Benchmark for C5H6ClN3O (Pnma)

Volume: calculated: r2SCAN+rVV10 10.29 Å³/atom | measured: 10.77 Å³/atom (293 K, diffraction)